Calculated properties

1. Bi2 Fe1 Y6 (P6̄2m): r2SCAN+rVV10 formation energy -0.51 eV/atom
2. TmCoNi2Be2 (Cmmm): PBE shear modulus 82 GPa, Young's modulus 207 GPa
3. Ba2 Co1 O6 Te1 (Fm3̄m): r2SCAN+U formation energy -2.22 eV/atom
4. scheelite LiYF₄: r2SCAN0 magnetic moment 0.00 μB/atom
5. Y2Te3 (P21/m): r2SCAN+rVV10 formation energy -1.62 eV/atom
6. AgCuS4 (P21/c): PBE density 4.54 g/cm³, energy above competing phases 48 meV/atom, cohesive energy 3.08 eV/atom, states at Fermi level 0.51 per eV per atom
7. Co4B6O13 (I-43m): a study of an altermagnet's splitting in HSE06 (with r2SCAN+U's k-mesh correction) (remark: from a coarse k-mesh) mean altermagnetic splitting in HSE06 0.036 eV
8. Fe1 Li1 Pd2 (Fm3̄m), double counting: fixed, kelvin: 600: PBEsol+DMFT at 600 K with a fixed double counting magnetic ions' share of the states at the poorer edge of the gap by DMFT, taken as 0 if there is no gap or a wide band sets it 0.0 %
9. In1 Pt2 Sc2 (Immm): r2SCAN formation energy -1.07 eV/atom
10. Ga1 Ge2 Lu2 (P4/mbm): r2SCAN density 9.28 g/cm³, energy above competing phases 46 meV/atom, cohesive energy 4.53 eV/atom, states at Fermi level 0.39 per eV per atom
11. Al3 Zr2 (Fdd2): r2SCAN formation energy -0.57 eV/atom [measured: formation enthalpy = -298 kJ/mol (orthorhombic Al3Zr2 type (oF40), 298 K, solution calorimetry in liquid Al)]
12. LuInN2 (I41/amd): HSEsol theoretical least direct gap 2.44 eV, density 10.36 g/cm³
13. Bi1 Cu1 O3 (R3c), element: Cu: PBEsol+U+V (U and V by linear response) largest moment of an atom by PBEsol+U+V 0.77 μB
14. ordered Hg₀.₇₅Cd₀.₂₅Sb (Pc): r2SCAN energy above competing phases 23 meV/atom, states at Fermi level 0.02 per eV per atom
15. ordered Cs₀.₅Na₀.₅Br (P4/mmm): r2SCAN+rVV10 density 3.48 g/cm³, energy above competing phases 96 meV/atom, cohesive energy 3.05 eV/atom
16. Eu1 I2 (P2₁/c): PBE volume 42.9 Å³/atom [measured: volume = 41.04 Å³/atom (diffraction)]